Compound, Space group, Case, Functional, ε_s, measured
K2NaLiTe2, P-4m2, -, PBEsol, 9.3, -
MgO, Fm-3m, +1.5% shear strain between [001] and [110], r2SCAN, 9.8, "unstrained MgO (Fm-3m): static permittivity 9.65 (298 K, dielectric measurement)"